Q: What does HSE06 hybrid DFT give for tetragonal Cu₂CdSiS₄ [I-42m, no. 121]?
A: The computed minimum vertical gap between the valence and conduction bands is 2.35 eV.
Experimentally, Cu2CdSiS4 (Pmn21) has an optical gap of 2.52 eV (at an unstated temperature, by diffuse reflectance spectroscopy).

Q: What does HSE06 hybrid DFT give for orthorhombic LiAlSi₂N₄ [Pbca, no. 61]?
A: The computed minimum vertical gap between the valence and conduction bands is 5.15 eV.

Q: What does HSE06 hybrid DFT give for triclinic ordered CuGaAl₂Te₀.₅S₄.₅ [P1, no. 1]?
A: The computed minimum vertical gap between the valence and conduction bands is 2.72 eV and the computed band gap with SOC is 2.71 eV.

Task: estimate the r2SCAN+rVV10 result for orthorhombic ZnTeO₃ (zinc tellurite) [Pnma, no. 62].
Answer: computed minimum vertical gap between the valence and conduction bands 3.75 eV

Task: estimate the HSE06 hybrid DFT result for rhombohedral KScS₂ [R-3m, no. 166].
Answer: computed minimum vertical gap between the valence and conduction bands 3.71 eV

Task: estimate the HSE06 hybrid DFT result for orthorhombic Sr₅Cr₂O₇ [Immm, no. 71].
Answer: computed minimum vertical gap between the valence and conduction bands 2.51 eV

Q: What does r2SCAN+rVV10 give for SiS2 [C2/c]?
A: The computed minimum vertical gap between the valence and conduction bands is 3.68 eV.

Q: What does HSE06 hybrid DFT give for chalcopyrite zinc tin arsenide?
A: The computed minimum vertical gap between the valence and conduction bands is 0.76 eV and the computed band gap with SOC is 0.64 eV.
When it is measured, the band gap is 0.59 eV (single crystal).

Q: What does PBE0 give for orthorhombic Ca₃MgO₄ [Cmmm, no. 65]?
A: The computed minimum vertical gap between the valence and conduction bands is 6.41 eV, the ρ_calc is 3.41 g/cc and the E_hull (compound itself excluded from the hull) is 85 meV per atom.

Q: What does HSE06 hybrid DFT give for tetragonal MgAl₂SiP₄ [I-42m, no. 121]?
A: The computed minimum vertical gap between the valence and conduction bands is 2.18 eV.

Q: What does r2SCAN meta-GGA give for chalcopyrite BeCN2 [I-42d]?
A: The computed minimum vertical gap between the valence and conduction bands is 4.36 eV.

Task: estimate the r2SCAN meta-GGA result for tetragonal ordered CdGe₀.₅Si₀.₅P₂ [I-4, no. 82].
Answer: computed minimum vertical gap between the valence and conduction bands 1.69 eV

Task: estimate the HSE06 hybrid DFT result for orthorhombic SnSO₄ (stannous sulfate) [Cmcm, no. 63].
Answer: computed minimum vertical gap between the valence and conduction bands 4.33 eV

Task: estimate the HSE06 hybrid DFT result for pyrochlore Lu2Ti2O7 [Fd-3m].
Answer: computed minimum vertical gap between the valence and conduction bands 4.47 eV, ρ_calc 7.42 g/cc and E_hull (compound itself excluded from the hull) 21 meV per atom
In the lab, Lu2Ti2O7 (Fd-3m) shows a density of 7290 kg/m³.

Task: estimate the HSE06 hybrid DFT result for Cs2AgVTe4 [Fddd].
Answer: computed minimum vertical gap between the valence and conduction bands 1.72 eV

Task: estimate the HSE06 hybrid DFT result for orthorhombic Zr₂N₂Te [Immm, no. 71].
Answer: computed minimum vertical gap between the valence and conduction bands 1.28 eV and computed band gap with SOC 1.08 eV